PBEsol predicts that monoclinic Mo2WNi3AlGe2 (Pm, #6) has a density of states within about 0.2 eV of the Fermi level of 0.892 states/eV per atom.
PBEsol predicts that Sr3Pt (P6322) (remark: doubtful: the average over energy may be far from the value at the Fermi level itself, and can even change the other way) has a density of states within about 0.2 eV of the Fermi level of 0.508 states/eV per atom.
v2-sregTM gives tetragonal CaIr2In2 (I4/mmm, #139) (+3% uniaxial strain parallel to [001]) a density of states within about 0.2 eV of the Fermi level of 0.461 states/eV per atom.
LDA (VWN) predicts that cubic V3Mo5 (Im-3m, #229) has a density of states within about 0.2 eV of the Fermi level of 0.552 states/eV per atom.
r2SCAN+SOC gives tetragonal LuNiGa5 (P4/mmm, #123) a density of states within about 0.2 eV of the Fermi level of 0.349 states/eV per atom.
r2SCAN predicts that tetragonal V2PdCu (P4/mmm, #123) has a density of states within about 0.2 eV of the Fermi level of 0.872 states/eV per atom and a mean Fermi velocity of 3.252 10⁵ m/s.
PBEsol gives Ta2Al (I4/mmm) a density of states within about 0.2 eV of the Fermi level of 0.972 states/eV per atom, a mean Fermi velocity of 3.003 10⁵ m/s, a shear modulus (Hill average) of 52.85 GPa, a Young's modulus (Hill average) of 143.9 GPa, an elastic constant C11 of 213.3 GPa and an elastic constant C12 of 194.7 GPa.
AM05 gives orthorhombic AgScInAl (Pmmm, #47) a density of states within about 0.2 eV of the Fermi level of 0.530 states/eV per atom and a mean Fermi velocity of 6.105 10⁵ m/s.
LAK gives tetragonal V5Ru4Ni (P4/mmm, #123) a density of states within about 0.2 eV of the Fermi level of 1.289 states/eV per atom.
r2SCAN+SOC predicts that cubic Ti6RuBi (Pm-3, #200) (pressure: 6 GPa) (remark: doubtful: the average over energy may be far from the value at the Fermi level itself, and can even change the other way) has a density of states within about 0.2 eV of the Fermi level of 1.178 states/eV per atom.
HSE06 predicts that trigonal YScAu2Si2 (P3m1, #156) (remark: doubtful: the average over energy may be far from the value at the Fermi level itself, and can even change the other way) has a density of states within about 0.2 eV of the Fermi level of 0.351 states/eV per atom.
MS-B86bl gives hexagonal Sc3RuIr2Ga3 (P-62m, #189) (remark: doubtful) a density of states within about 0.2 eV of the Fermi level of 0.749 states/eV per atom.
LDA (VWN) predicts that cubic NpAl3 (Pm-3m, #221) (+4.5% uniaxial strain parallel to [110]) (remark: not the ground state) has a density of states within about 0.2 eV of the Fermi level of 1.992 states/eV per atom, a mean Fermi velocity of 1.164 10⁵ m/s, a spin polarisation near the Fermi level of 73.27 % and a largest spin moment on one atom of 3.355 μB. Experimentally, NpAl3 (Pm-3m) has an ordered moment of 1.3 μB (for Np, roughly, at a low temperature, by neutron diffraction and Mössbauer spectroscopy, on a polycrystal).
r2SCAN+rVV10 gives tetragonal CeCoSi (P4/nmm, #129) (+1.5% axial strain along [001] at fixed cross-section) a density of states within about 0.2 eV of the Fermi level of 0.986 states/eV per atom, a spin polarisation near the Fermi level of 80.85 % and a largest spin moment on one atom of 0.692 μB.
r2SCAN gives orthorhombic Sc2Ir2Zn (Immm, #71) a density of states within about 0.2 eV of the Fermi level of 0.505 states/eV per atom.
LDA gives Mn2Ir (C2/m) (at 3 GPa) a density of states within about 0.2 eV of the Fermi level of 0.982 states/eV per atom.
TM gives BaAu2AlSn (P4/nmm) (at 1 GPa) a density of states within about 0.2 eV of the Fermi level of 0.565 states/eV per atom.
PBEsol gives monoclinic Zn3CdBi (P21/m, #11) a density of states within about 0.2 eV of the Fermi level of 0.343 states/eV per atom.
PBEsol gives orthorhombic Ti3VRu2Si4 (Amm2, #38) (-1.5% uniaxial strain parallel to [010]) a density of states within about 0.2 eV of the Fermi level of 0.720 states/eV per atom, a spin polarisation near the Fermi level of 12.64 %, a largest spin moment on one atom of 0.495 μB, an energy relative to the unstrained cell of 2.918 meV/atom and a uniaxial stress, positive in tension of -4.427 GPa.
optB86b-vdW gives tetragonal GeC (P-4m2, #115) a density of states within about 0.2 eV of the Fermi level of 0.253 states/eV per atom.
MS-B86bl predicts that orthorhombic ScTe2 (Immm, #71) has a density of states within about 0.2 eV of the Fermi level of 0.309 states/eV per atom.
MS1 gives monoclinic ordered LaP0.8Sb0.2 (C2/m, #12) ((001) in-plane biaxial strain of +1%) a density of states within about 0.2 eV of the Fermi level of 0.097 states/eV per atom.
HSE06 gives orthorhombic LaZnGa (Imma, #74) a density of states within about 0.2 eV of the Fermi level of 0.404 states/eV per atom.
r2SCAN+SOC gives cubic Ti6NiIn (Pm-3, #200) (pressure: 1.5 GPa) a density of states within about 0.2 eV of the Fermi level of 1.085 states/eV per atom.
PBEsol gives FeCo2Ni (I-4m2) a density of states within about 0.2 eV of the Fermi level of 0.841 states/eV per atom, a mean Fermi velocity of 3.225 10⁵ m/s, a spin polarisation near the Fermi level of -55.80 %, a shear modulus (Hill average) of 108.0 GPa, a Young's modulus (Hill average) of 280.2 GPa and an elastic constant C11 of 305.8 GPa.
vdW-DF3-opt1 gives FeSi-type PtAl a density of states within about 0.2 eV of the Fermi level of 0.213 states/eV per atom.
r2SCAN gives rhombohedral BC2V6 (R-3, #148) ((0001) in-plane biaxial strain of +0.5%) a density of states within about 0.2 eV of the Fermi level of 0.728 states/eV per atom, an energy relative to the unstrained cell of 0.891 meV/atom and a mean in-plane stress, positive in tension of 2.614 GPa.
OFR2 predicts that tetragonal ScTaMn4 (P4/mmm, #123) (remark: doubtful) has a density of states within about 0.2 eV of the Fermi level of 1.008 states/eV per atom, a spin polarisation near the Fermi level of 16.81 % and a largest spin moment on one atom of 2.506 μB.
TM predicts that Pb2Se3 (R-3c) has a density of states within about 0.2 eV of the Fermi level of 0.839 states/eV per atom.
PBEsol predicts that cubic Ca2ScAuS6 (Fm-3m, #225) has a density of states within about 0.2 eV of the Fermi level of 0.551 states/eV per atom.
TASK gives cubic HfTaF6 (Fm-3m, #225) (with the lattice vectors of HfVF6) (remark: doubtful: a missing or small moment may come from starting with too little spin, or none) a density of states within about 0.2 eV of the Fermi level of 1.038 states/eV per atom.
WC predicts that trigonal YbCd2P2 (P-3m1, #164) (remark: doubtful: the average over energy may be far from the value at the Fermi level itself, and can even change the other way) has a density of states within about 0.2 eV of the Fermi level of 0.567 states/eV per atom.